Simulation summary

[HSE] SrAuAg(11-20) surface (P-6m2, #187), 11.8 Å thick film (remark: doubtful: it includes the strain energy of another functional's geometry): surface energy = 0.68 J/m2
[HSE] V4W5 (I4/mmm, #139): computed band gap = 0.00 eV
[PET-OMat-S (machine-learned potential)] Ba2TaS2Se2 (I4/mmm, #139), neutral sulfur antisite on the selenium site, 35-atom cell, μi = μi(pure element): defect formation energy = -0.12 eV
[r²SCAN] WRu2Ir (Cmcm, #63): computed band gap = 0.00 eV
[r²SCAN] chalcopyrite AgGaSe2 (I-42d): lattice constant a = 6.016 Å, lattice constant c = 11.00 Å; vs measured: a = 5.989 Å (powder X-ray diffraction)
[LDA] BaZnO2 (Pna21), (110) surface, 9.6 Å film: electron affinity = 1.59 eV
[HSE] Ca5NbN4F2 (Amm2, #38), neutral calcium interstitial, 36-site supercell: density of states within about 0.4 eV of the Fermi level = 0.078 states/eV per atom
[r²SCAN+D3(BJ)] V4GaGeC2 (P-6m2): computed band gap = 0.00 eV
[HSE] ZrCuGe (P4/nmm), Ag substituting for Cu, 1 in 8: substitution energy = 0.69 eV
[GGA-PBEsol] YIrPtSi2 (P4/nmm, #129) (remark: without LO-TO splitting): top optical phonon = 462 cm-1
[r²SCAN] Ni (nickel) (Fm-3m, #225), substitutional vanadium, substitution level 1/27 (remark: doubtful): density of states within about 0.4 eV of the Fermi level = 1.130 states/eV per atom, net spin moment of the cell = 16.63 μB
[LDA] K2NaZnF6(110) surface (Fm-3m, #225), 8.8 Å thick film: surface energy = 0.57 J/m2
[WC] Cd2OS (P3m1, #156), nitrogen at the oxygen position, with 11.1% nitrogen (remark: doubtful): net spin moment of the cell = 0.199 μB, largest spin moment on one atom = 0.015 μB
[GGA-PBEsol] Ag4MnCoAl2S8 (C2, #5): energy of formation = -0.46 eV/atom
[GGA-PBEsol] Mg2HgZnS4 (I-42m, #121): hole mass (harmonic mean over directions) = 0.434 m_e, shear modulus (Hill average) = 20.51 GPa, Young's modulus (Hill average) = 55.53 GPa, elastic constant C11 = 80.39 GPa, elastic constant C12 = 56.98 GPa, elastic constant C13 = 54.69 GPa
[r²SCAN+D4] ZnB2C8N8 (zinc tetracyanoborate) (P-3m1, #164), 2D form, 2L: electron affinity = 4.77 eV
[r²SCAN] Zr6O3N (R3, #146): volume = 14.4 Å³/atom
[r²SCAN] NbNi7 (P-6m2, #187), copper at the nickel position (site 3 of 3), substitution level 1/21: substitution energy = 0.19 eV
[HSE] Cs5AuO2Se (P4/mmm, #123), zinc at the gold position, substitution level 1/4 (remark: doubtful): net spin moment of the cell = 1 μB
[LDA] L12 TiPd3 (Pm-3m, #221), gold at the titanium position, substitution level 1/8 (remark: doubtful): density of states within about 0.4 eV of the Fermi level = 0.463 states/eV per atom
[PET-OMat-S (machine-learned potential)] RuAsSe (P2_1, #4) (remark: without LO-TO splitting): top optical phonon = 306 cm-1
[HSE] Zr3WN6 (Cmc21), neutral Ar interstitial, 40-atom cell: computed widest gap near the Fermi level = 2.132 eV, computed gap between filled and empty levels = 2.132 eV
[GGA-PBEsol] CaMgPd, (100) surface slab, ~14 Å thick, outermost Mg replaced by In: work function = 3.95 eV
[HSE] kesterite-type CZTSe (remark: doubtful): computed widest gap near the Fermi level = 0.876 eV; vs measured: band gap 0.98 eV (powder, diffuse reflectance)